When the (010) facet of orthorhombic Cu5Ag in Amm2, #38 (6.6 Å film) is calculated with HISS, the calculated bandgap is 0.00 eV. We ran HSE03 on Cu2HfP2 in C2/m and found that its calculated bandgap is 0.00 eV. We ran DFT (LDA) on rhombohedral Ga3AlAu3CuZr4 in R3m, #160 (remark: doubtful: the gap is so narrow that the bands may be crossed or inverted) and found that its calculated bandgap is 0.04 eV. When tetragonal MnCu4Te4 in I-42m, #121 is calculated with DFT-HSE06, the calculated bandgap is 0.00 eV. When a freestanding sheet of monoclinic NbTlOBr4 in C2, #5 (2 layers) is calculated with rVV10, the calculated bandgap is 1.10 eV. We ran DFT-HSE06 on the (111) facet of cubic Sn2Sc6N in Fm-3m, #225 (10.3 Å film) and found that its calculated bandgap is 0.00 eV. We ran DFT-HSE06 on the (110) facet of tetragonal Al5Rh4Ru in P4/mmm, #123 (8.4 Å film) and found that its calculated bandgap is 0.00 eV. When orthorhombic PdTi2SiGe in Pmc21, #26 is calculated with DFT-HSE06, the calculated bandgap is 0.00 eV. When trigonal ordered Ga0.5Al0.5Te0.125Se0.375S0.5 in P3m1, #156 is calculated with rev-vdW-DF2, the calculated bandgap is 1.28 eV. When the (100) facet of tetragonal AlZnBaSi2 in I-4m2, #119 (8.9 Å film) is calculated with PBEsol+D3(BJ), the calculated bandgap is 0.00 eV. We ran GW (G₀W₀@r2SCAN) on CaIn2O4 in Cmcm and found that its calculated bandgap is 3.30 eV. Experiment gives CaIn2O4 (orthorhombic, Pnma) a band gap of 3.88 eV (powder, diffuse reflectance). We ran DFT-r2SCAN on the (11-20) facet of hexagonal Ti4SiC2As in P-6m2, #187 (6.2 Å film) and found that its calculated bandgap is 0.00 eV. When the (001) facet of orthorhombic ordered Sb2Se1.5Te1.5 in Immm, #71 (10.8 Å film) is calculated with DFT-HSE06, the calculated bandgap is 0.00 eV. Experimentally, bulk Sb2Se1.5Te1.5 (alloy) has an optical gap of 0.09 eV (optical properties). When Mg5In2Sn2 in C2/m is calculated with DFT-PBEsol, the calculated bandgap is 0.00 eV. When the (311) facet of cubic InPd3 in Pm-3m, #221 (3.6 Å film) is calculated with r2SCAN+SOC, the calculated bandgap is 0.00 eV. When a (001) slab of Zn3Hf2 (about 8 Å thick) is calculated with HISS, the calculated bandgap is 0.00 eV. When a (11-20) slab of Bi2SnHg (about 9 Å thick ({110} on the underlying cubic axes), with Zn for the outermost Hg) is calculated with HISS, the calculated bandgap is 0.00 eV. When the (11-20) surface of HfN in P63/mmc (7.9 Å film) is calculated with DFT-HSE06, the calculated bandgap is 0.00 eV. As measured, bulk HfN (Fm-3m) has a band gap of 0 eV (a metal, no gap). When the (11-20) facet of trigonal Ni2RuW2Si4 in P3m1, #156 (5.9 Å film) is calculated with DFT-HSE06, the calculated bandgap is 0.00 eV. When the (001) surface of TaRh2 in I41/amd (6.0 Å film) is calculated with DFT-r2SCAN, the calculated bandgap is 0.00 eV. We ran vdW-DF2 on the (010) surface of TaNbCo2 in P21/m (5.9 Å film) and found that its calculated bandgap is 0.00 eV. When the (10-10) facet of hexagonal GaCu2Y3Mg3 in P-62m, #189 (19.3 Å film) is calculated with DFT-HSE06, the calculated bandgap is 0.00 eV. We ran HSE12 on hexagonal Ga3Pd2Ca3Ge in P-62m, #189 and found that its calculated bandgap is 0.00 eV. When rhombohedral Li2RbAsCl6 in R-3, #148 is calculated with DFT-HSE06, the calculated bandgap is 4.51 eV. We ran DFT-r2SCAN on the (11-20) facet of trigonal ZnHgCdTe3 in P3m1, #156 (9.0 Å film) and found that its calculated bandgap is 1.53 eV. We ran DFT (LDA) on CsClF6 in R-3 and found that its calculated bandgap is 3.17 eV. We ran DFT-HSE06 on the (010) facet of monoclinic GeSi5 in P2/c, #13 (10.9 Å film, hydrogen-capped) and found that its calculated bandgap is 1.78 eV. We ran HISS on trigonal Zn2MgN2 in P-3m1, #164 and found that its calculated bandgap is 2.23 eV. We ran DFT-r2SCAN on the (11-20) facet of trigonal BeMgSe2 in P3m1, #156 (7.8 Å film) and found that its calculated bandgap is 3.71 eV. We ran HSEsol on the (110) facet of tetragonal Hf3Mg5 in P4/mmm, #123 (4.4 Å film) and found that its calculated bandgap is 0.00 eV. We ran rev-vdW-DF2 on YInSeS2 in Cm and found that its calculated bandgap is 0.44 eV. We ran vdW-DF on the (100) facet of tetragonal Ir2TiScLa in I-4m2, #119 (6.4 Å film) and found that its calculated bandgap is 0.00 eV.